With GFN1-xTB (tight binding), we obtain for Ge2Si3 (space group C2/m) (+2.4% biaxial strain in the (001) plane) a V/N of 23.5 Å^3/atom.

Calculations on wurtzite silicon carbide (wurtzite-type initial configuration) with WC (remark: doubtful: it includes the strain energy of another functional's geometry) yield a ΔE relative to P3m1 of 3.13 meV/atom.

With r2SCAN, we obtain for FeCoMn2 (space group Fm-3m, #225) a DOS near EF (about ±0.2 eV) of 1.708 states/eV per atom, a mean Fermi velocity ⟨vF⟩ of 2.219 10⁵ m/s, a spin polarization ratio near the Fermi energy of -14.53 % and a largest single-site spin moment (m_max) of 2.957 μB.

With MACE-MPA-0+D3(BJ) (machine-learned potential), we obtain for SnPtS4 (space group P2/m, #10) a wavenumber of the lowest-lying optical phonon at the Brillouin zone centre (negative if imaginary) of 97.06 cm-1.

With GLLB-SC, we obtain for SnGe2N4 (space group R3m, #160) an electron effective mass m* of 0.16 m_e.

With GLLB-SC, we obtain for Cs2PbSnBr6 (space group P4/mmm, #123) ((110) plane strained biaxially by +2.4%) a calculated minimum direct band gap of 2.153 eV.

Calculations on BST50 (BaSrTi2O6) (space group P4mm, #99) with optB88-vdW yield a V/N of 12.8 Å^3/atom.

With LDA, we obtain for a nanosheet of FeCoO4 (strained +2% along both in-plane axes) a mean NN distance of 1.844 Å, a vertical distance between the top and bottom atoms of 1.805 Å, a shortest bond length from O to its first coordination sphere of 1.835 Å and a maximum distance from O to its first-shell neighbors of 1.857 Å.

With PBEsol, we obtain for In2AlBN4 (space group Cm, #8) a mean In-site bond distance (CN = 4) of 2.124 Å.

With PBEsol, we obtain for Zn5S4Se (space group R3m) (+1% uniaxial strain along [1-100], other dimensions held) a directionally averaged hole effective mass (harmonic mean) of 0.384 m_e, an E_strain of 0.498 meV/atom and a longitudinal stress in uniaxial tension (+) or compression (−) of 1.133 GPa.

Calculations on CaY (space group Pm-3m, #221) (-3% [110] uniaxial strain) with PBE yield a DOS near EF (about ±0.2 eV) of 1.712 states/eV per atom, a mean Fermi velocity ⟨vF⟩ of 2.275 10⁵ m/s, an E_strain of 2.303 meV/atom and a longitudinal stress in uniaxial tension (+) or compression (−) of -0.731 GPa.

With r2SCAN, we obtain for Sc2GaAlO6 (space group P-6m2, #187) ((0001) plane strained biaxially by -3%) a calculated VBM–CBM gap of 4.16 eV.

With r2SCAN, we obtain for La2PbTiO6 (space group P4/mmm, #123) a crystal density of 7.243 g cm⁻³, a mean NN distance of 2.162 Å, a unit cell dimension a of 4.176 Å, a unit-cell parameter c of 8.268 Å and a mean Ti-site bond distance (CN = 6) of 2.015 Å.

With PBEsol, we obtain for a nanosheet of tungsten disulfide (WS2) (strained +1% along both in-plane axes) a calculated VBM–CBM gap of 1.77 eV.

With PBEsol, we obtain for Mg2GeSiO6 (space group R3) a ΔEf of -2.51 eV atom⁻¹.

With r²SCAN+D3(BJ), we obtain for NbReS2Se2 (space group P-6m2) (-1.5% biaxial strain in the (0001) plane) a (0001) out-of-plane strain of 0.165 %.

Calculations on La6ZnSiC2 (space group P4/mmm, #123) with PBE+D3 yield a DOS near EF (about ±0.2 eV) of 0.941 states/eV per atom.

Calculations on Ba2HfNbO6 (space group P4/mmm, #123) (under 8 GPa) with PET-OMAD-S (machine-learned potential) yield a V/N of 13.4 Å^3/atom.

With PBEsol, we obtain for Ta2NbCo9 (space group P-3m1) (at 2.5 GPa) a V/N of 11.4 Å^3/atom.

Calculations on GeSi2O6 (space group C222, #21) ((001) plane strained biaxially by +1%) with LDA yield a V/N of 14.5 Å^3/atom.

Calculations on RuCoSi4 (space group R-3m, #166) with vdW-DF-cx yield a DOS near EF (about ±0.2 eV) of 0.345 states/eV per atom.

Calculations on Ta2VSi6 (space group C222, #21) ((001) plane strained biaxially by +3%) with SevenNet-l3i5 (machine-learned potential) yield an E_strain of 19.95 meV/atom and a mean in-plane stress σ∥ (positive = tensile) of 7.290 GPa.

With r2SCAN, we obtain for TaZrV2Si4 (space group Pmm2, #25) a DOS near EF (about ±0.2 eV) of 0.600 states/eV per atom.

Calculations on In2PI (space group P-6m2, #187) with PBEsol (remark: doubtful) yield an electron effective mass m* of 1.59 m_e.

With SevenNet-0 (machine-learned potential), we obtain for CaSrTi2O6 (space group Fm-3m, #225) a V/N of 12.0 Å^3/atom.

Calculations on CTa2 (space group P-3m1, #164) (using the CV2 cell parameters) with PBEsol yield a DOS near EF (about ±0.2 eV) of 0.373 states/eV per atom and a mean Fermi velocity ⟨vF⟩ of 5.201 10⁵ m/s.

With LAK, we obtain for Sr2TiSnO6 (space group P4/mmm, #123) a calculated VBM–CBM gap of 3.37 eV.

Calculations on La3In4Cl (space group I4/mcm, #140) ((100) plane strained biaxially by -3%) with PET-OMat-S (machine-learned potential) yield a V/N of 27.3 Å^3/atom.

Calculations on HfSnO4 (space group I41md) with PBE yield a unit cell dimension a of 6.864 Å, a unit-cell parameter c of 6.499 Å, a crystal density of 7.835 g cm⁻³ and a mean NN distance of 2.094 Å.

Calculations on ordered In0.25Al0.75N (space group P3m1, #156) (-1.5% (0001) biaxial strain, out-of-plane dimension fixed) with TASK yield a calculated minimum direct band gap of 2.289 eV.

With GFN1-xTB (tight binding), we obtain for Ge3C (space group P3m1) (+2.4% biaxial strain in the (10-10) plane) a V/N of 18.9 Å^3/atom.

Calculations on γ-triphosphorus pentanitride (space group Imm2, #44) (under 4 GPa) with PBEsol yield a V/N of 9.0 Å^3/atom. Experimentally, P3N5 (Imm2) at ambient pressure has a volume of 9.25 Å³/atom (diffraction).